Calculated properties

Ga2Sb4N3As3 [Pmm2] was studied in optB88-vdW, where its mean atomic volume equals 20.7 A^3/atom. NbCrCo [Imma] (at 6 GPa) was studied in PET-OMat-S (machine-learned potential), where its mean atomic volume equals 12.9 A^3/atom. Within PET-OMat-S (machine-learned potential), K₂CaCdSb₂ [P4̄m2, no. 115] is found to have a mean atomic volume of 35.5 A^3/atom. POBr [P4/nmm, no. 129] was studied in SevenNet-0+D3(BJ) (machine-learned potential), where its mean atomic volume equals 15.7 A^3/atom. AgCuCdSiTe4 [I-4] was studied in SevenNet-l3i5 (machine-learned potential), where its mean atomic volume equals 30.4 A^3/atom. Within DFT-r2SCAN, BeGaAlSe₄ [I4̄, no. 82] (biaxially strained by +1.6% in the (001) plane) is found to have a mean atomic volume of 22.9 A^3/atom. ordered InAs₀.₈Sb₀.₂ [I4̄m2, no. 119] was studied in PET-OMat-S (machine-learned potential), where its mean atomic volume equals 31.0 A^3/atom. PbSi₄C [Imm2, no. 44] (uniaxial strain ε = -2.4% along [010]) was studied in DFT (LDA), where its mean atomic volume equals 18.5 A^3/atom. Within DFT-PBEsol, Sc4AlIn3O12 [P-1] is found to have a mean atomic volume of 11.2 A^3/atom. Sr₂PbSnO₆ [P2₁/c, no. 14] (pressure: 12 GPa) was studied in DFT-r2SCAN, where its mean atomic volume equals 13.0 A^3/atom. Within vdW-DF3-opt2, LiSeS7 [Cm] is found to have a mean atomic volume of 21.0 A^3/atom. Within vdW-DF, wurtzite CdO [P6₃mc, no. 186] (uniaxial strain ε = +2% along [11̄00]) is found to have a mean atomic volume of 17.8 A^3/atom. In experiments on unstrained CdO (Fm-3m), the volume is 12.94 Å³/atom (diffraction). Within PET-OMAD-S (machine-learned potential), CaMg₃O₄ [Cmmm, no. 65] is found to have a mean atomic volume of 10.5 A^3/atom. Within DFT-HSE06, ZrTaW₂Si₂ [Fmm2, no. 42] is found to have a mean atomic volume of 15.7 A^3/atom. BaSrZn₂O₄ [Pmn2₁, no. 31] was studied in SevenNet-0+D3(BJ) (machine-learned potential), where its mean atomic volume equals 14.9 A^3/atom. Within DFT (LDA), KHI2 [C2/c] is found to have a mean atomic volume of 34.4 A^3/atom.